Computed values

GGA-PBE gives GeSi3O8 (space group C2/m) (+0.75% biaxial strain in the (010) plane) a volume per atom of 8.5 Å³/atom.

MACE-MPA-0+D3(BJ) (machine-learned potential) predicts that BaO$_{6}$BrCl (space group Cc) has a volume per atom of 17.9 Å³/atom.

PET-OMat-S (machine-learned potential) gives TiMoCoAl (space group Pmmm) (+3% biaxial strain in the (010) plane) a volume per atom of 14.5 Å³/atom.

DFT-LDA gives Hf2S3Se (space group P3m1) a volume per atom of 21.3 Å³/atom.

rigid-ion Morse (force field) gives BaSrTi$_{2}$O$_{6}$ (space group Pm) (at 6 GPa) a volume per atom of 12.0 Å³/atom.

GGA-PBEsol predicts that ScGaAl$_{2}$N$_{4}$ (space group P$\bar{4}$2m) has a volume per atom of 11.6 Å³/atom.

PET-MAD-S 1.6 (machine-learned potential) gives AsRuO$_{3}$ (space group R3m) (-0.8% biaxial strain in the (0001) plane) a volume per atom of 13.3 Å³/atom.

GGA-PBEsol gives TaNb$_{4}$CrN$_{6}$ (space group P3m1) (-0.8% uniaxial strain along [11-20]) a volume per atom of 10.2 Å³/atom.

PET-OMat-S (machine-learned potential) gives TaNbO5 (space group P21/m) (-2.4% uniaxial strain along [010]) a volume per atom of 14.0 Å³/atom.

GGA-PBEsol predicts that Al$_{3}$InSb$_{2}$As$_{2}$ (space group Pmm2) has a volume per atom of 27.2 Å³/atom.

GGA-PBE gives HfNbCN (space group P4/mmm) a volume per atom of 11.6 Å³/atom.

SCAN predicts that CuPt-ordered InAlP$_{2}$ has a volume per atom of 22.8 Å³/atom.

optB88-vdW predicts that cubic perovskite LaGaO$_{3}$ has a volume per atom of 12.1 Å³/atom. When LaGaO3 (Pnma) is measured, the volume is 11.74 Å³/atom (diffraction).

DFT-LDA predicts that Fe$_{2}$CoNi (space group P2/m) has a volume per atom of 10.2 Å³/atom.

MACE-MPA-0 (machine-learned potential) gives PbAl2HfO6 (space group R32) a volume per atom of 10.9 Å³/atom.

GFN1-xTB (tight binding) gives Ti$_{4}$V$_{3}$N$_{7}$ (space group C2/m) (+1% uniaxial strain along [100]) a volume per atom of 8.4 Å³/atom.

GGA-PBEsol gives HfZrC$_{2}$ (space group R$\bar{3}$m) (+0.8% biaxial strain in the (11-20) plane) a volume per atom of 12.6 Å³/atom.

GGA-PBE predicts that InSbTe$_{3}$ (space group Immm) (at 4 GPa) has a volume per atom of 29.6 Å³/atom.

DFT-LDA predicts that Cd7SeTe6 (space group R-3m) has a volume per atom of 25.9 Å³/atom.

MACE-MPA-0 (machine-learned potential) predicts that Cd2InVO6 (space group C2/m) (+1% uniaxial strain along [001]) has a volume per atom of 12.2 Å³/atom.

MACE-MPA-0 (machine-learned potential) gives CdSi$_{2}$ (space group R$\bar{3}$m) a volume per atom of 20.4 Å³/atom.

PET-OMAD-S (machine-learned potential) predicts that Y3TlZnP4 (space group P-43m) (+1.6% biaxial strain in the (001) plane) has a volume per atom of 29.4 Å³/atom.

rev-vdW-DF2 predicts that alpha-PbO has a volume per atom of 22.2 Å³/atom. Experimentally, PbO (P4/nmm) has a volume of 19.64 Å³/atom (2 K, diffraction).

GGA-PBEsol predicts that Hf5As5O2 (space group C2/m) has a volume per atom of 16.7 Å³/atom.